Calculated properties

Na2ReO3 (P63/mcm) / r²SCAN+rVV10 / bulk elastic modulus: 62 GPa
Ge(TeO3)2 (P21/c) / DFT-HSE06 / calculated Eg: 5.3 eV
Th2Rh2Hg (P4/mbm) / DFT-r2SCAN / ΔEf: -0.9 eV atom⁻¹
GdVO4 (I41/a), neutral O vacancy, O-rich / r²SCAN+U / E_f: 4.6 eV
Th2C2S (C2/c) / DFT-r2SCAN / ΔEf: -1.2 eV atom⁻¹
CuIn3P2Te2 (P-4m2) / HSE06+D3 / calculated Eg: 1.0 eV
NiCoO3 (R-3) / DFT-r2SCAN / density: 6.30 g/cm^3 / formation energy with respect to competing phases: -2 meV per atom / cohesive energy: 4.78 eV atom⁻¹ / total density of states (TDOS) at EF: 0.37 per eV per atom
BaMnB2O5 (P21/c) / r²SCAN+U / ΔEf: -2.8 eV atom⁻¹
KMoN2 (I-42d) / DFT-r2SCAN / elastic shear modulus: 18 GPa / elastic modulus (E): 50 GPa
A15 Ti3Pt(211) / r²SCAN+rVV10 / surface energy per unit area: 2.4 J m⁻²
orthorhombic BaSi2 (Pnma) / DFT-HSE06 / calculated lowest direct bandgap: 1.41 eV; vs experiment: BaSi2 (Pnma): smallest direct gap 1.39 eV (film, 500 nm, 295 K, direct absorption edge from photocurrent spectrum)
YNiGa3 (Pnma), (212) surface / DFT-r2SCAN / DFT-r2SCAN adsorption energy of atomic oxygen: -2.21 eV / DFT-r2SCAN adsorption energy of atomic carbon: 1.89 eV / E_ads(C) − E_ads(O) (r2SCAN): 4.10 eV
LiIrSn4 (I4/mcm) / r²SCAN+rVV10 / area fraction of {001} facets in the Wulff shape: 11.1 %
Rb2NiO2 (I4/mmm) / r²SCAN+rVV10 / ΔEf: -1.3 eV atom⁻¹
ordered Ge0.125Si0.875 (P-43m) / TASK / calculated difference between the minimum direct gap and the fundamental gap with the TASK functional: 0.00 eV
NaInO (C2/m) / optB86b-vdW / density: 4.84 g/cm^3 / formation energy with respect to competing phases: 71 meV per atom / total density of states (TDOS) at EF: 0.09 per eV per atom
ZrGeTe3 (R-3) / r²SCAN+rVV10 / ΔEf: -0.6 eV atom⁻¹
thortveitite-type Sc2Ge2O7 / DFT-r2SCAN / volume: 12 Å³/atom
BaNiF6 (R-3m) / a search for hops corrected in HSE06 (with a learned potential, which alone relaxed some or all structures) (remark: here with no correction for the supercell's size) / V_F diffusion barrier E_mig for transport in all three directions at the HSE06 level: 0.658 eV
Na3MoCl6 (P-31c), (0001) surface, slab: large / r²SCAN+rVV10 / adsorption energy of CO calculated with this run's functional: -0.22 eV
Zr3AlO (Pm-3m) / r²SCAN+rVV10 / density: 6.06 g/cm^3 / formation energy with respect to competing phases: 157 meV per atom / cohesive energy: 6.20 eV atom⁻¹ / total density of states (TDOS) at EF: 1.01 per eV per atom
Bi12MnTa3O28 (P1) / DFT-r2SCAN / density: 9.18 g/cm^3 / formation energy with respect to competing phases: 33 meV per atom / cohesive energy: 4.82 eV atom⁻¹
SrGeO3 (Pm-3m) / DFT-HSE06 / calculated lowest direct bandgap: 2.80 eV / calculated Eg^SOC: 2.08 eV / density: 6.32 g/cm^3 / formation energy with respect to competing phases: 123 meV per atom; vs experiment: smallest direct gap 3.5 eV (cubic perovskite), band gap 2.7 eV (cubic perovskite); SrGeO3 (triclinic, P-1): density 4.47 g/cm³ (direct density measurement)
FeGaSn (I4mm) / DFT-r2SCAN / ΔEf: 0.3 eV atom⁻¹
La5AsS4 (I4/mmm) / r²SCAN+rVV10 / calculated Eg: 0.0 eV
Rb5TlSe4 (Pmmn) / r²SCAN+rVV10 / volume: 43 Å³/atom
BiNbO4 (Pnna), neutral O vacancy / DFT-r2SCAN / total magnetic moment change ΔM upon vacancy formation: 0.00 μ_B
CaLuF5 (C2/c) / DFT-HSE06 / calculated lowest direct bandgap: 8.63 eV
triclinic FeVO4 / r²SCAN+U / total magnetic moment per atom: 0.0 μ_B/atom
Pt3ZnB (P-62m) / DFT-r2SCAN / bulk elastic modulus: 189 GPa
Ba2SrIn2O6 (I4/mmm) / HSE06 with spin-orbit coupling where it matters, over all directions / electron effective mass m*: 0.36 m_e
Ca2Rh4PtB4(133) (Fmmm) / DFT-r2SCAN / surface energy per unit area: 1.9 J m⁻²